Task: estimate the DFT-r2SCAN result for Ni2In-type strontium fluoride (12 GPa).
Answer: median optical transition energy E$_{med}$ 15.14 eV

Task: estimate the PBEsol+D3 result for rhombohedral Au$_{3}$Rb$_{2}$CsSb$_{2}$ in #166.
Answer: electron effective mass 0.17 m_0

Q: What does MACE-MPA-0 (machine-learned potential) give for trigonal Sn$_{3}$Pd$_{2}$ in #164?
A: The E$_{f}$ is -0.37 eV/atom.

Q: What does SevenNet-0 (machine-learned potential) give for trigonal ordered W$_{0.5}$Mo$_{0.5}$Si$_{2}$C$_{3}$ in #156?
A: The average volume per atom is 11.2 Å^3/atom.

Task: estimate the r2SCAN+D4 result for triclinic C$_{20}$H$_{14}$N$_{2}$O$_{8}$ in #2 (2 GPa).
Answer: calculated minimum direct band gap 1.393 eV

Task: estimate the r2SCAN+rVV10 result for tetragonal C$_{5}$H$_{12}$Se$_{4}$ in #82.
Answer: electron effective mass 1.15 m_0

Q: What does r2SCAN+rVV10 give for rhombohedral ordered Ge$_{1.5}$Si$_{1.5}$C$_{2}$ in #160 (4 GPa)?
A: The calculated energy band gap is 0.00 eV.

Task: estimate the HSE06+D3 result for triclinic C$_{6}$H$_{16}$O$_{4}$P$_{2}$ in #2 (4 GPa).
Answer: average volume per atom 7.4 Å^3/atom
Experiment gives C6H16O4P2 (P-1) at ambient pressure a volume of 9.21 Å³/atom (294 K, diffraction).

Task: estimate the optB88-vdW result for KHBr2 in I4/mcm (+4.5% shear strain between [001] and [100]).
Answer: harmonic average of the effective mass of holes over crystal directions 0.991 m_0, energy relative to the unstrained structure 0.945 meV/atom and σ$_{shear}$ 0.259 GPa

Task: estimate the DFT-r2SCAN result for monoclinic ScYO$_{4}$ in #8 (-1% (001) biaxial strain) (remark: doubtful).
Answer: electron effective mass 1.85 m_0

Task: estimate the SCAN result for tetragonal SrLi$_{2}$GeSe$_{4}$ in #121.
Answer: average volume per atom 24.2 Å^3/atom

Q: What does PET-OMAD-S (machine-learned potential) give for rhombohedral InTi$_{2}$N in #160 (-3% (11$\bar{2}$0) biaxial strain)?
A: The energy relative to the unstrained structure is 23.14 meV/atom and the average of the two in-plane principal stresses (tension taken as positive) is -9.239 GPa.

Task: estimate the rev-vdW-DF2 result for Mg2Ga2O2Se3 in P-3m1.
Answer: bulk modulus B 41 GPa

Q: What does HISS give for Ba3SrTi4O10 in I4/mmm?
A: The average volume per atom is 13.9 Å^3/atom.

Task: estimate the PET-OMat-S (machine-learned potential) result for epsilon-SnAg$_{3}$ in #59 (+1% (100) biaxial strain).
Answer: average volume per atom 19.6 Å^3/atom
When unstrained SnAg3 (Pmmn) is measured, the volume is 18.49 Å³/atom (diffraction).

Q: What does DFT-r2SCAN give for trigonal Sn$_{2}$YLaSb$_{2}$O$_{12}$ in #157 (+0.75% (0001) biaxial strain)?
A: The electron effective mass is 0.53 m_0.